Computed values

| crystal | space group | theory | remark | result | experimental value |
|---|---|---|---|---|---|
| Ti3Ni2 | P-3m1 | r²SCAN | doubtful | isotropic shear modulus μ (Hill approximation) 38.24 GPa; VRH Young's modulus 104.9 GPa; single-crystal elastic constant C11 197.4 GPa; single-crystal elastic constant C12 113.4 GPa; single-crystal elastic constant C13 106.6 GPa; single-crystal elastic constant C33 185.0 GPa | - |
| BeTe | F-43m | PBEsol | - | isotropic shear modulus μ (Hill approximation) 40.69 GPa; VRH Young's modulus 99.66 GPa; single-crystal elastic constant C11 99.95 GPa; single-crystal elastic constant C12 40.49 GPa; single-crystal elastic constant C44 50.21 GPa; largest normal-mode wavenumber at the simulation cell's Brillouin-zone center 542.4 cm-1 | BeTe (F-43m): C11 = 89 GPa (film, Raman frequencies of folded acoustic phonons) |
| In2GaP2As | I-4m2, tetragonal | PET-OMAD-S (machine-learned potential) | - | isotropic shear modulus μ (Hill approximation) 31.03 GPa; VRH Young's modulus 80.23 GPa; single-crystal elastic constant C11 113.4 GPa; single-crystal elastic constant C12 28.55 GPa; single-crystal elastic constant C13 50.68 GPa; single-crystal elastic constant C33 94.26 GPa | - |
| CaMg7Ge4 | P-43m, cubic | PET-OMAD-S (machine-learned potential) | - | isotropic shear modulus μ (Hill approximation) 32.26 GPa; VRH Young's modulus 78.56 GPa; largest normal-mode wavenumber at the simulation cell's Brillouin-zone center 294.7 cm-1; ΔH_mix relative to Mg2Ge (Fm-3m) and Ca2Ge (Fm-3m) 10.29 meV per atom; ν_VRH 0.217; longitudinal sound velocity vl (polycrystalline) 5.379 km s⁻¹ | - |